DFT results

HSE06 predicts that tetragonal Al4GaN5(110) [I4/m, #87] (9.1 Å thick film) has a surface energy γ of 2.17 J/m^2.

PBEsol predicts that Pd4CuAl3 [P4/mmm] has an elastic tensor component C44 of 93.59 GPa, a Poisson's ratio (Voigt–Reuss–Hill average) of 0.370, a polycrystalline longitudinal sound velocity of 5.284 km/s, an aggregate shear-wave velocity V_S of 2.397 km/s and a θ_D from the mean sound velocity of 335.8 K.

PBEsol gives tetragonal CaCs2I2Cl2 [I4/mmm, #139] a hole effective mass (harmonic mean over directions) of 1.211 m_e.

rev-vdW-DF2 gives a two-dimensional (2D) nanosheet of hexagonal ZrSe2 [P-6m2, #187] (3-layer-thick film) (remark: doubtful) a work function of 5.81 eV. Experiment gives ZrSe2 (P-3m1) a work function of 5.22 eV (single crystal, (001) face, photoemission).

HISS predicts that a thin film exposing the (100) face of Al3PdSr (t ≈ 13 Å, outermost Al atoms replaced with Ga) (remark: doubtful) has a density of states within about 0.2 eV of the Fermi energy of 0.375 states/eV per atom.

r2SCAN gives zinc-blende HgSe a lattice parameter a of 6.183 angstrom, a density ρ of 7.855 g/cm^3, an avg. NN distance r_NN of 2.677 angstrom and a mean separation ⟨d⟩ between mercury and its 4 closest neighbors of 2.677 angstrom. In experiments on it, a = 6.08 Å and the density is 8.27 g/cm³ (zincblende).

r²SCAN+rVV10 gives tetragonal Co2BaB2 [I4/mmm, #139] a formation enthalpy of -0.24 eV per atom.

HSE06 gives a N atom occupying an O lattice site (4-fold site) in trigonal CrRbS2O8 [P-3, #147] (1/24 substitution) (remark: doubtful) a calculated widest band gap in the vicinity of the Fermi level of 2.312 eV, a calculated HOMO-LUMO gap of 1.872 eV, a net magnetic moment of the simulation cell (spin only) of 8 μB and a largest atomic spin magnetic moment of 2.848 μB.

HSE03 gives monoclinic Na4RbI5(010) [C2/m, #12] (9.3 Å thick film) a valence band maximum below the vacuum level of 6.09 eV.

PBEsol gives tetragonal CoSrSi [P4/nmm, #129] an atomic volume of 21.9 A^3/atom.

MACE-MPA-0 (machine-learned potential) predicts that tetragonal NiPt2CoFe4(110) [P4mm, #99] (3.8 Å thick film) has a surface energy γ of 2.02 J/m^2.

r2SCAN gives tetragonal ZnZr4Mg(110) [P4/mmm, #123] (6.6 Å thick film) a work function of 3.79 eV.